DFT results

## tetragonal HfGeO4 in P4/nbm, tetragonal
GGA-PBEsol results
atomic volume: 10 Å³ per atom
measured: HfGeO4 (I41/a): volume = 10.34 Å³/atom (diffraction)

## monoclinic Hf5ZrIr4Cu2 in C2/m, monoclinic
SevenNet-0 (machine-learned potential) results
remark: doubtful: it relaxed to a cell whose proportions differ from the given one's by over 8%
atomic volume: 18 Å³ per atom